Simulation summary

At the SevenNet-0 (machine-learned potential) level, Sr3CaF8 (I4/mmm) shows a formation energy of -3.91 eV/atom.

According to DFT (PBEsol), CaCuO2 (P4/mmm) (+3% biaxial strain in the (100) plane) (remark: without LO-TO splitting) has a highest zone-center phonon frequency of 646 cm-1. In the lab, CaCuO2 (infinite-layer, P4/mmm) shows a highest zone-centre phonon of 573 cm⁻¹ (film, 300 K, infrared reflectivity).

According to RS-DDH, In4SeS5 (Cm) has a calculated band gap of 1.76 eV.

At the DFT (PBEsol) level, V3W5 (Im-3m) (lattice parameters set to Nb3W5 values) shows a phonon-limited resistivity at 300 K of 6.9 μΩ cm.

According to r2SCAN meta-GGA, Zr3Ag2AuAl3 (P-62m) has a formation energy of -0.37 eV/atom.

At the r2SCAN meta-GGA level, K3Mg2F7 (I4/mmm) shows a volume of 13.8 Å³/atom.

According to HSE06 hybrid DFT, NbMoRhAl5 (Pmm2) has a calculated band gap of 0.00 eV.

At the r2SCAN+SOC level, WSi (P4/nmm) ([100] axis strained by +2%, remaining dimensions unchanged) shows a density of states within about 0.2 eV of the Fermi level of 0.226 states/eV per atom, a mean Fermi velocity of 4.404 10⁵ m/s, an energy relative to the unstrained cell of 6.619 meV/atom and a uniaxial stress, positive in tension of 7.480 GPa.

According to HSE06 hybrid DFT, Li2PbF6 (lithium hexafluoroplumbate) (P-31m) has a mean electron effective mass of 0.86 m_e.

At the HISS level, Ti4TaPd3 (P4/mmm) shows a calculated band gap of 0.00 eV.

At the WC level, Na2AgAuTe2 (P-6m2) shows a calculated band gap of 0.00 eV.

According to r2SCAN meta-GGA, AlLaSn (P4/nmm) (remark: doubtful: two programs disagree under PBEsol) has a Drude plasma energy (mean over directions) of 3.245 eV and a Drude plasma energy (in the basal plane) of 3.643 eV.

According to r2SCAN meta-GGA, Nb2MoZn (P4/mmm) (uniaxial strain ∥ [110]: -2.25%) has a lowest optical phonon at the zone centre (negative if imaginary) of 132.6 cm⁻¹.

At the PET-OMAD-S (machine-learned potential) level, KNa2BiO4 (I-42m) (remark: without LO-TO splitting) shows a highest zone-center phonon frequency of 599 cm-1.

According to PET-MAD-S 1.6 (machine-learned potential), Cs2SeF2BrCl3 (Fmm2) has a highest zone-centre vibration of the computed cell of 433.4 cm⁻¹.

At the r2SCAN meta-GGA level, MoCoRh5Ga (Pmmm) shows a calculated band gap of 0.00 eV.

According to r2SCAN meta-GGA, silicon-III (remark: doubtful: two programs disagree under PBEsol) has a mean linear thermal expansion coefficient at 300 K of 2.817 10⁻⁶/K. Measurements on Si (Fd-3m) find a linear thermal expansion coefficient of 2.6 10⁻⁶/K (300 K).

At the OFR2 level, AlB2-type scandium diboride shows a density of states within about 0.4 eV of the Fermi level of 0.287 states/eV per atom.

At the vdW-DF3-opt2 level, delta-WN (P-6m2) (+2% biaxial strain in the (10-10) plane) shows a volume of 10.5 Å³/atom. As measured, unstrained WN (P-6m2) has a volume of 10.23 Å³/atom (diffraction).

At the PET-OMat-S (machine-learned potential) level, KNaCdSn (F-43m) (remark: without LO-TO splitting) shows a highest zone-center phonon frequency of 150 cm-1.

At the HSE06 hybrid DFT level, BaSrCd2F8 (Cm) (remark: doubtful: it includes the strain energy of another functional's geometry) shows an energy of mixing from BaCdF4 and SrCdF4 in the Cmc21 structure of 3.648 meV/atom.

According to MS-B86bl, MnTiF6 (manganese(II) hexafluorotitanate) (Fm-3m) (uniaxial strain ∥ [111]: +2%) has a volume of 16.3 Å³/atom.

At the HSE06 hybrid DFT level, Ti2RhPtPb2 (P-6m2) shows a bulk modulus of 142 GPa.

At the r2SCAN meta-GGA level, SnGe3 (P3m1) (-2% uniaxial strain along [11-20]) shows a volume of 25.5 Å³/atom.

At the PET-MAD-S 1.6 (machine-learned potential) level, Mg2CdSc6In3 (C2/m) (+2.4% biaxial strain parallel to (100)) shows an energy relative to the unstrained cell of 6.186 meV/atom and a mean in-plane stress, positive in tension of 1.449 GPa.

According to PET-OMat-S (machine-learned potential), Ag4IrCu (I422) (lattice parameters set to Mg4IrCu values) (remark: without LO-TO splitting) has a highest zone-center phonon frequency of 194 cm-1.

According to optPBE-vdW, RbKAu2Se2 (P-3m1) has a formation energy of -0.72 eV/atom.

At the HSE06 hybrid DFT level, K2HgSnSe4 (I-42m) shows a calculated band gap of 2.43 eV. Experiment gives K2HgSnSe4 (tetragonal) a band gap of 2.01 eV.

According to r2SCAN meta-GGA, BaPdSnSi2 (I4mm) has a volume of 22.5 Å³/atom.

According to optPBE-vdW, C3S2 (carbon subsulfide) (Cmce) (P = 0.5 GPa) has a volume of 20.9 Å³/atom.

At the vdW-DF2 level, BaRaCaSO6 (F-43m) shows a lowest optical phonon at the zone centre (negative if imaginary) of 113.0 cm⁻¹.

According to DFT (PBEsol), In4AlPSb4 (R3m) has a density of states within about 0.2 eV of the Fermi level of 0.048 states/eV per atom.